DFT results

Mg3MoN4 [Pmn21, orthorhombic] was studied in r²SCAN+rVV10, where its total magnetic moment per atom equals 0.00 μB per atom.

Zn2GeSe4 [I-42m] was studied in G₀W₀@r²SCAN, where its calculated difference between the direct and fundamental G0W0 band gaps without excitonic effects equals 0.00 eV.

AuScSeS [P3m1, trigonal] was studied in r2SCAN meta-GGA, where its total magnetic moment per atom equals 0.00 μB per atom.

As measured, Zn2PN3 (Cmc21) has a band gap of 3.7 eV (powder, diffuse reflectance). Within DD-r²SCANH with spin-orbit coupling, Zn2PN3 [Cmc21] is found to have a calculated band gap of 4.75 eV.

Within r²SCAN+rVV10, LaMoO4 [C2/c] is found to have a calculated minimum direct energy gap of 0.13 eV.

In the lab, Mo2N (I41/amd) shows a volume of 11.76 Å³/atom (diffraction). Within r2SCAN meta-GGA, beta-dimolybdenum nitride is found to have an average volume per atom of 12.0 Å3/atom.

Within r2SCAN meta-GGA, rubidium hexaboride (RbB6) [Pm-3m, cubic] is found to have a formation energy per atom of -0.01 eV per atom.

Within HSE06 hybrid DFT, ilmenite-type CuVO3 [R-3, rhombohedral] is found to have an average volume per atom of 10.2 Å3/atom.

In experiments on MgZn2O3 (alloy, P63mc), the band gap is 3.99 eV (film, optical transmission). MgZn2O3 [Imm2, orthorhombic] was studied in HSE06 hybrid DFT, where its calculated band gap equals 3.21 eV.

zircon-type lanthanum vanadate was studied in HSEsol, where its total magnetic moment per atom equals 0.00 μB per atom.

Within r²SCAN+rVV10, the (100) face of NaTlTe [P4/nmm, tetragonal] is found to have a surface energy γ of 0.34 J/m2.

Y6CN2 [C2/m, monoclinic] was studied in r2SCAN meta-GGA, where its average volume per atom equals 21.6 Å3/atom.